Simulation summary

optB88-vdW predicts that Al3Ga2P2Sb3 (No. 160) (P = 1.5 GPa) has a volume of 25.6 Å³/atom.
PBEsol predicts that BaMg2S2Se (No. 71) (uniaxially strained by -1.5% along [001]) has a volume of 23.4 Å³/atom.
HSE06 gives CoGe8Ir2Ni (No. 139) a volume of 15.9 Å³/atom.
HISS gives AlNiZr2 (No. 25) a volume of 18.0 Å³/atom.
vdW-DF2 predicts that CoNb4 (No. 69) has a volume of 17.6 Å³/atom.
MS0 gives CuTiW (No. 107) a volume of 14.4 Å³/atom.
LDA gives BaRhZn2 (No. 160) a volume of 22.1 Å³/atom.
SevenNet-l3i5 (machine-learned potential) predicts that HfN4NbZr2 (No. 47) has a volume of 11.8 Å³/atom.
In experiments on CdGeO3 (C2/c), the volume is 12.98 Å³/atom (diffraction). r²SCAN+D3(BJ)-ATM gives cadmium metagermanate ilmenite (No. 148) a volume of 11.3 Å³/atom.
EAM (force field) gives Pt5W (No. 189) (uniaxially strained by +1% along [1-100]) a volume of 15.7 Å³/atom.
PET-MAD-S 1.6 (machine-learned potential) predicts that Cd6SSe3Te2 (No. 157) has a volume of 30.2 Å³/atom.
HISS gives B3BiP2 (No. 156) a volume of 14.1 Å³/atom.
LDA gives HgMg2O5Zn2 (No. 160) a volume of 12.4 Å³/atom.
PBEsol predicts that C3GeSi5Sn (No. 8) has a volume of 14.0 Å³/atom.
In experiments on unstrained Ba2In2O5 (Ima2), the volume is 16.97 Å³/atom (diffraction). PET-MAD-S 1.6 (machine-learned potential) gives barium indate (Ba2In2O5) (No. 46) (uniaxially strained by +1.2% along [100]) a volume of 17.1 Å³/atom.
SOGGA predicts that Ba3MgO (No. 221) has a volume of 32.9 Å³/atom.
rMS-RPBEl gives Al6AsSb5 (No. 25) a volume of 29.0 Å³/atom.
r2SCAN predicts that VCrC (P3m1) (remark: doubtful: the cells may be in different spin or electronic states, so their differences needn't come from the stated change) has a volume of 10.2 Å³/atom.
r²SCAN+rVV10 predicts that Al2MgO6Zr (No. 164) has a volume of 10.5 Å³/atom.
r²SCAN+SOC predicts that Sn2TiZr5 (No. 139) has a volume of 21.6 Å³/atom.
AM05 predicts that Al3CaGe2La2Pt (No. 38) has a volume of 21.2 Å³/atom.
r²SCAN+D3(BJ)-ATM predicts that BaHfO8Sb2 (No. 12) has a volume of 16.8 Å³/atom.
HSE06 predicts that GeSn (No. 53) has a volume of 28.7 Å³/atom.
PBEsol predicts that Mg4CoNiO6 (C2/m) has a volume of 9.2 Å³/atom.